| crystal | symmetry | system | functional | remark | result | measured |
|---|---|---|---|---|---|---|
| trigonal W2CrSe4Te2 | P3m1, no. 156 | (0001) plane strained biaxially by +1.5% | GW (G0W0@PBE) | - | calculated smallest direct gap 0.751 eV | - |
| monoclinic MnAu6Li | C2/m, no. 12 | - | GGA-PBEsol | - | volume 16 Å³/atom | - |
| rhombohedral Sr2TeCl2 | R-3m, no. 166 | - | rev-vdW-DF2 | - | elastic constant C13 10.15 GPa; elastic constant C33 18.02 GPa; elastic constant C44 6.92 GPa; Poisson's ratio (Hill average) 0.277 | - |
| RbSbV2O6 | I-42m | - | LDA | - | density of states within about 0.2 eV of the Fermi level 0.439 states/eV per atom; spin polarisation near the Fermi level 0.54 %; largest spin moment on one atom 0.274 μB | - |
| tetragonal Ag5Au3 | P4/mmm, no. 123 | in the unit cell of Ag5Cu3 | SOGGA11 | - | density of states within about 0.2 eV of the Fermi level 0.282 states/eV per atom | - |
| AsS2 | P21 | - | rev-vdW-DF2 | - | shear modulus (Hill average) 14.18 GPa; Young's modulus (Hill average) 34.28 GPa; Poisson's ratio (Hill average) 0.208 | - |
| rhombohedral GeBi2Te4 | R-3m, no. 166 | uniaxial [11-20] strain of -2.4% | r²SCAN+rVV10 | - | calculated smallest direct gap 0.782 eV | unstrained GeBi2Te4 (R-3m): band gap = 0.2 eV (0 K) |
| LiIn2AsS2 | I-4m2 | - | optB88-vdW | - | energy of formation -0.8 eV/atom | - |
| rhombohedral SrLa2SnO6 | R3, no. 146 | (0001) plane strained biaxially by +1% | HSE06 | - | strain normal to the (0001) plane -1.185 % | - |
| spinel CuCr2Se4 | - | uniaxial [111] strain of -2.25% | LAK | - | net moment 0.8 μB/atom | unstrained CuCr2Se4 (Fd-3m): saturation moment per atom = 0.7186 μB (4.2 K, magnetometry) |
| C11H12FAtN4O3 | P1 | - | rVV10 | doubtful: the cell isn't fully relaxed | calculated band gap 2.7 eV | - |
| tetragonal Ta5WCr4 | P4/mmm, no. 123 | - | GGA-PBEsol | - | volume 15 Å³/atom | - |
| Mg2ZnAl | P4mm | - | PET-OMat-S (machine-learned potential) | - | volume 19 Å³/atom | - |
| rhombohedral Bi4Te2S | R-3m, no. 166 | - | rVV10 | - | volume 34 Å³/atom | - |
| tetragonal Pt3Ni4Cu | I4/mmm, no. 139 | at 10 GPa | PET-OMat-S (machine-learned potential) | - | volume 12 Å³/atom | - |
| trigonal Hg3Zn5S5Se3 | P3m1, no. 156 | - | SOGGA | - | volume 22 Å³/atom | - |